DFT results

Crystal & Space group & System & Functional & Remark & Result & experimental value \\
\hline
GaAlBi2 & R3m & - & MS2 & doubtful: the k-mesh, or the interpolation on it, may be too coarse & N(E) within ~0.4 eV of E$_{F}$ 0.096 states/eV per atom & - \\
MoRh$_{3}$Zn$_{2}$ (110) surface & P4/mmm, no. 123 & d$_{slab}$ = 8.0 Å & PBEsol & - & E$_{vac}$ − E$_{F}$ 4.84 eV & - \\
CaTi$_{2}$Ir$_{2}$ (100) surface & I4/mmm, no. 139 & d$_{slab}$ = 8.4 Å & HSEsol+SOC & - & E$_{vac}$ − E$_{F}$ 3.50 eV & - \\
CaCuPtGe$_{2}$ & I$\bar{4}$m2, no. 119 & point defect Na$_{Ca}$, 1/5 substitution & HSE06 & doubtful: it includes the strain energy of another functional's geometry & energy of substitution 1.73 eV & - \\
D022 TiAl$_{3}$ & I4/mmm, no. 139 & point defect Pt$_{Al}$ (site 2 of 2), 1/27 substitution & r2SCAN & - & length of lattice vector a 3.828 Å; unit-cell edge length c 8.528 Å; average distance from the impurity site to the 12 nearest atoms 2.778 Å; atomic volume change ΔΩ/Ω$_{0}$ -0.188 % & - \\
KCl$_{3}$ (001) surface & P$\bar{1}$, no. 2 & d$_{slab}$ = 15.2 Å & r2SCAN & - & ionization potential (IP) 7.32 eV & - \\
V$_{2}$Mo$_{3}$Cr$_{4}$ (10$\bar{1}$0) surface & P$\bar{3}$m1, no. 164 & d$_{slab}$ = 3.6 Å & HSE06 & - & N(E) within ~0.2 eV of E$_{F}$ 0.763 states/eV per atom & - \\
Fe2Ir2O7 & Fd-3m & - & PBEsol & not the ground state & ΔH$_{f}$ -0.85 eV per atom & - \\
Au$_{6}$Cu$_{5}$ & Immm, no. 71 & point defect Cd$_{Au}$ (next to 5 Au and 6 Cu), 1/18 substitution & LDA & doubtful: it includes the strain energy of another functional's geometry & energy of substitution -0.21 eV & - \\
MgPd$_{3}$Cu$_{2}$ & P$\bar{3}$m1, no. 164 & - & r2SCAN-L & - & N(E) within ~0.2 eV of E$_{F}$ 0.209 states/eV per atom & - \\
Nb$_{4}$Pd$_{3}$PtGe$_{4}$ & Pm, no. 6 & - & HSEsol & - & calculated electronic band gap 0.00 eV & - \\
Sr$_{4}$HfTiO$_{8}$ & Cmmm, no. 65 & - & r2SCAN & - & energy relative to the composition-weighted average of Sr$_{2}$TiO$_{4}$ and Sr$_{2}$HfO$_{4}$ in their I4/mmm forms 3.555 meV/atom & - \\
Mn2AlO6 & P-31m & (10-10) surface, 4.1 Å film & r2SCAN & - & surface energy 2.41 J m⁻² & - \\
Au$_{3}$GaSn (001) surface & P2$_{1}$/m, no. 11 & d$_{slab}$ = 8.6 Å & HSE06 & - & E$_{vac}$ − E$_{F}$ 4.43 eV & - \\
W3MoS7Te & P3m1 & - & revPBE0 & - & calculated widest band gap in the vicinity of the Fermi level 1.098 eV; calculated HOMO-LUMO gap 1.098 eV & - \\
IrF$_{4}$ (100) surface & Fdd2, no. 43 & d$_{slab}$ = 7.0 Å & HSE06 & - & ionization potential (IP) 7.73 eV & - \\
CeFe4As12 & Im-3 & - & PBEsol & - & length of lattice vector a 8.205 Å & a = 8.296 Å (X-ray diffraction) \\
Nb$_{6}$Ni$_{7}$ & - & thin (10$\bar{1}$1)-oriented layer, ca. 8 Å thick & r2SCAN & - & E$_{vac}$ − E$_{F}$ 4.16 eV & - \\
ZrTiAs2 & P63mc & (11-20) surface, 9.2 Å film & r2SCAN & - & E$_{vac}$ − E$_{F}$ 4.07 eV & - \\
Ni$_{2}$GeO$_{4}$ & Fd$\bar{3}$m, no. 227 & point defect Zn$_{Ge}$, 1/4 substitution & HSE06 & - & calculated widest band gap in the vicinity of the Fermi level 2.438 eV; calculated HOMO-LUMO gap 0.000 eV; net spin magnetic moment per cell 14 μB; maximum local spin moment 1.711 μB & - \\
TiSi & Cmmm, no. 65 & point defect Zr$_{Ti}$, 1/16 substitution & rev-vdW-DF2 & - & N(E) within ~0.4 eV of E$_{F}$ 0.602 states/eV per atom & - \\
Ta3WCu4Al4 & Cm & Nb substituting for Ta (next to 7 Al, 5 Cu, 1 Ta and 3 W), 1 in 9 & PBEsol & - & energy of substitution -0.07 eV & - \\
RuC$_{4}$O$_{4}$ & Ibam, no. 72 & - & r2SCAN+rVV10 & - & length of lattice vector a 6.769 Å; b-axis lattice constant 13.97 Å; unit-cell edge length c 5.726 Å & a = 7.06 Å (295 K, powder X-ray diffraction, on the paper's own axes) \\
Zr$_{3}$C$_{2}$ & R$\bar{3}$m, no. 166 & - & PBEsol & - & calculated electronic band gap 0.00 eV & - \\
2H-CuAlO2 & P63/mmc & - & HISS & - & calculated widest band gap in the vicinity of the Fermi level 4.431 eV; calculated HOMO-LUMO gap 4.431 eV & - \\
Ba$_{2}$Cd$_{2}$SeS$_{3}$O$_{16}$ & P1, no. 1 & - & PBEsol & - & average electron effective mass 0.70 m_e & - \\
RuNi$_{5}$ (010) surface & Pmmn, no. 59 & d$_{slab}$ = 11.2 Å & HSE06 & - & N(E) within ~0.2 eV of E$_{F}$ 0.179 states/eV per atom; near-E$_{F}$ spin polarization -15.28 %; maximum local spin moment 1.957 μB & - \\
ordered HgSe$_{0.2}$Te$_{0.8}$ (010) surface & Cm, no. 8 & d$_{slab}$ = 4.6 Å & r2SCAN & - & average nearest-neighbor distance 2.715 Å; film thickness measured between the outermost atomic centers 2.918 Å; shortest interatomic distance 2.592 Å & - \\
CoRh$_{2}$Se$_{2}$S$_{2}$ & Imma, no. 74 & - & HSE03 & - & calculated electronic band gap 0.00 eV & - \\
ScHf$_{2}$N$_{3}$ (10$\bar{1}$0) surface & P$\bar{3}$m1, no. 164 & d$_{slab}$ = 13.7 Å & r2SCAN & - & N(E) within ~0.2 eV of E$_{F}$ 0.298 states/eV per atom & - \\
Cu$_{2}$Al & I4$_{1}$/amd, no. 141 & - & PBEsol & - & cell volume per atom 12.3 A^3/atom & - \\
HfZr3SiC2 & Cmcm & - & HSE06 & - & calculated electronic band gap 0.00 eV & - \\